DFT results

Crystal & Symmetry & System & Functional & Remark & Total magnetic moment per atom [μB per atom] & experiment \\
\hline
Sc$_{6}$IrO$_{12}$ & R$\bar{3}$, #148 & - & HSE06 & - & 0.16 & - \\
Ca$_{2}$Cu$_{2}$CoO$_{2}$S$_{2}$ & I4/mmm, #139 & - & LDA & doubtful & 0.19 & - \\
rock salt PuSb & - & - & PBEsol+SOC & - & 2.33 & saturation moment per atom = 0.34 μB (single crystal, 5 K, SQUID magnetization) \\
Hf2Au3 & - & (110) film, about 7 Å thick, with Cu for the outermost Au & PBEsol & - & 0.10 & - \\
SrMnTeO$_{6}$ & P312, #149 & (11$\bar{2}$0) surface, 10.2 Å film & r2SCAN+rVV10 & - & 0.33 & - \\
Ti$_{3}$Ir$_{2}$CoInGaAl & Pm, #6 & - & PBEsol & - & 0.03 & - \\
Ti3Au4 & I4/mmm & (100) surface, 8.4 Å film & PBEsol & - & 0.10 & - \\
Mn$_{2}$Fe$_{3}$Co$_{2}$ & - & (110)-oriented slab, about 11 Å thick (on the ordered crystal's own axes), with Pd for the outermost Co & EV93 & - & 1.88 & - \\
FeBi2 & I4/mcm & (101) surface, 10.9 Å film & HSE06 & - & 0.96 & - \\
NiBiO$_{4}$ & I4$_{1}$md, #109 & (110) surface, 4.7 Å film & PBEsol & - & 0.17 & - \\
FeRhPd & P4/nmm & - & HSE12 & - & 1.57 & - \\
RuCo$_{2}$Ag & P3m1, #156 & (11$\bar{2}$0) surface, 7.9 Å film & mBEEF & - & 1.18 & - \\
Fe$_{8}$Si & I4/mmm, #139 & (101) surface, 9.3 Å film & HSE06 & - & 2.50 & - \\
CsMnBiCl$_{6}$ & P312, #149 & (11$\bar{2}$0) surface, 3.4 Å film & r2SCAN & - & 0.56 & - \\
MnPSe4 & C2/m & sheet, 1 layer & LDA & - & 0.37 & - \\
UBi$_{2}$ & P4/nmm, #129 & (001) surface, 8.8 Å film & rVV10 & not the ground state & 0.73 & - \\